DFT results

r²SCAN predicts that a (011)-oriented AlCuLi surface (space group Imma) has a work function of 3.27 eV.

PBEsol predicts that Ag4CdAl3 (space group P3m1) has a calculated band gap of 0.00 eV.

r²SCAN gives ordered Hf0.75Zr0.25C (space group Cmmm) a shear modulus of 190 GPa and a Young's modulus of 451 GPa.

r²SCAN gives Mo6N7 (space group Fm-3m) a bulk modulus of 344 GPa.

r²SCAN+rVV10 predicts that triclinic Bi2Rh has a volume of 25.5 Å³ per atom. In the lab, Bi2Rh (P21/c) shows a volume of 24.14 Å³/atom (diffraction).

r²SCAN gives Al5As5Ba2 (space group P3m1) a volume of 25.8 Å³ per atom.

r²SCAN gives BaO5Sr2Ti (space group I4/mcm) (spin polarisation off) a bulk modulus of 82 GPa.

r²SCAN predicts that a (221)-oriented L12 hafnium trialuminide surface has a work function of 4.21 eV.

r²SCAN+rVV10 predicts that a (001)-oriented Ta2Te2V surface (space group I4/mmm) has a work function of 3.89 eV.

r²SCAN+U predicts that a (011)-oriented BeCa7Mn8O48Te8 surface (space group P1) (remark: may be polar) has a surface energy of 1.18 J/m².

r²SCAN+rVV10 gives a (0001)-oriented Bi3Lu3Zr2 surface (space group P63/mcm) a surface energy of 1.36 J/m².

r²SCAN gives Co3Cu2Pt (space group P-3m1) a bulk modulus of 197 GPa.